GGA-PBEsol gives Mg4Bi6O13 (Amm2) a volume of 15.3 Å³ per atom.

rVV10 predicts that Ca2VI6 (No. 162) has a bulk modulus of 17 GPa.

MEAM (force field) gives Fe2Co (I4/mmm) a volume of 11.6 Å³ per atom.

BEEF-vdW predicts that RbCdYF6 (No. 149) has a lowest optical phonon at the zone centre (negative if imaginary) of 64.16 cm⁻¹.

GGA-PBEsol gives GaAl4Sb2N3 (No. 5) a density of states within about 0.2 eV of the Fermi level of 0.243 states/eV per atom.

GGA-PBEsol gives InAl3P3Sb (No. 25) (+3% (001) biaxial strain, out-of-plane dimension fixed) a lowest optical phonon at the zone centre (negative if imaginary) of 63.83 cm⁻¹.

HISS gives SiO2 (Cc) (+0.8% biaxial strain in the (010) plane) a calculated band gap of 8.47 eV. As measured, unstrained SiO2 (phase not stated) has a band gap of 9.0 eV (indirect).

TASK gives Cs2MoF5 (No. 123) (remark: not the ground state) a net magnetic moment of 0.38 μB per atom.

r²SCAN predicts that Sr4ZnIn (No. 123) (-2.4% axial strain in the [001] direction) has a density of states within about 0.2 eV of the Fermi level of 0.737 states/eV per atom, an energy relative to the unstrained cell of 1.763 meV/atom and a uniaxial stress, positive in tension of -0.649 GPa.

SCAN predicts that HfVSi (No. 129) has a formation energy of -0.75 eV per atom.

HSEsol predicts that CaZrN2 (No. 166) ((0001) biaxial strain, ε = -0.5%) has a calculated smallest direct gap of 2.035 eV.

AM05 gives Cu2IrHg (No. 123) a calculated band gap of 0.00 eV.

r²SCAN+SOC predicts that La2AuAg3 (Pmm2) has a formation energy of -0.47 eV per atom.

DD-RSH-CAM gives PbMg3Se2Te2 (No. 38) a calculated smallest direct gap of 3.154 eV.

optB88-vdW gives Ca2BrCl7 (No. 1) a formation energy of -1.70 eV per atom.

GGA-PBEsol gives CsZnAs (No. 63) a volume of 29.8 Å³ per atom.

HSE predicts that BaAg2Sn2 (No. 139) has a volume of 27.2 Å³ per atom. In the lab, it shows a volume of 26.26 Å³/atom (diffraction).

r²SCAN gives Y2SiSe (No. 166) (in the unit cell of Sc2SiSe) a resistivity at 300 K of 23.0 μΩ cm.

GGA-PBEsol predicts that PtPd2 (Cmcm) (-3% uniaxial strain along [001]) has a calculated band gap of 0.00 eV.

PET-OMAD-S (machine-learned potential) gives Sc3ZnS (Pm-3m) (remark: without LO-TO splitting) a highest zone-center phonon frequency of 543 cm⁻¹.

r²SCAN gives Ag2CdPbS2Se2 (No. 42) (applied [100]–[010] shear of +1.2%) a lowest optical phonon at the zone centre (negative if imaginary) of 26.42 cm⁻¹.

GFN1-xTB (tight binding) gives Ga3AlN4 (No. 121) ((001) biaxial strain, ε = -1.2%) an energy relative to the unstrained cell of 1.718 meV/atom and a mean in-plane stress, positive in tension of -1.827 GPa.

r²SCAN+rVV10 predicts that Y2ZrN2 (No. 166) has a density of states within about 0.2 eV of the Fermi level of 0.434 states/eV per atom.

TM gives MoP (P-6m2) a density of states within about 0.4 eV of the Fermi level of 0.400 states/eV per atom.

r²SCAN predicts that MgTlInSnS4 (I222) (remark: doubtful: the cell and its end members may not have kept one structure) has an energy of mixing from MgTl2SnS4 and MgIn2SnS4 in the I-42m structure of 1.748 meV/atom.

GGA-PBEsol gives Fe2AlSi (No. 123) an elastic constant C13 of 151.5 GPa, an elastic constant C33 of 365.7 GPa, an elastic constant C44 of 158.6 GPa, a Poisson's ratio (Hill average) of 0.250, a longitudinal speed of sound in a polycrystal of 7.984 km/s and a transverse speed of sound in a polycrystal of 4.610 km/s.

PET-OMat-S (machine-learned potential) gives Hf3NiN (No. 63) a lowest optical phonon at the zone centre (negative if imaginary) of 74.42 cm⁻¹.

optB86b-vdW gives Y3Sc2InN6 (C2/m) (remark: doubtful: it includes the strain energy of another functional's geometry) a formation energy of -1.62 eV per atom.

BEEF-vdW gives Cd5BeS4Se2 (Pmm2) a formation energy of -0.66 eV per atom.

r²SCAN predicts that YSc4 (I4/mmm) has a density of states within about 0.2 eV of the Fermi level of 1.913 states/eV per atom, a shear modulus (Hill average) of 16.34 GPa, a Young's modulus (Hill average) of 44.08 GPa, an elastic constant C11 of 82.98 GPa, an elastic constant C12 of 17.12 GPa and an elastic constant C13 of 45.68 GPa.

r²SCAN+D3(BJ) predicts that Cs3H2F (No. 71) has a lowest optical phonon at the zone centre (negative if imaginary) of 40.58 cm⁻¹, a mean electronic relative permittivity of 2.715 and a long-wavelength refractive index (mean over directions) of 1.648.

GGA-PBEsol predicts that SrBa3S4 (No. 65) has a lowest optical phonon at the zone centre (negative if imaginary) of 65.77 cm⁻¹, a mean electronic relative permittivity of 5.012 and a long-wavelength refractive index (mean over directions) of 2.239.